DFT results

Within GGA-PBE, LiNiP2 in P2_1/c is found to have a V/N of 14 Å³/atom.

Within GGA-PBEsol, GaInO3 in R3c is found to have a V/N of 11 Å³/atom. Experimentally, GaInO3 (P63/mmc) has a volume of 11.42 Å³/atom (diffraction).

Within GGA-PBEsol, ordered Ta0.25Nb0.75S2 in P2/m (biaxially strained by -0.75% in the (001) plane) is found to have a V/N of 19 Å³/atom.

Within LDA, Pb2ZrHfO6 in R3m ([0001] axis strained uniaxially by +0.8%) is found to have a V/N of 14 Å³/atom.

Cs2Rb2Cl3Br in P4mm was studied in PBE+D4, where its V/N equals 35 Å³/atom.

Within PET-MAD-S 1.6 (machine-learned potential), SnTi2O6 in C2 (+1% biaxial strain in the (001) plane) is found to have a V/N of 19 Å³/atom.

ordered W0.5Mo0.5O3 in Amm2 was studied in vdW-DF2, where its V/N equals 15 Å³/atom.

Within GGA-PBE, PbCdSe2 in R3m is found to have a V/N of 35 Å³/atom.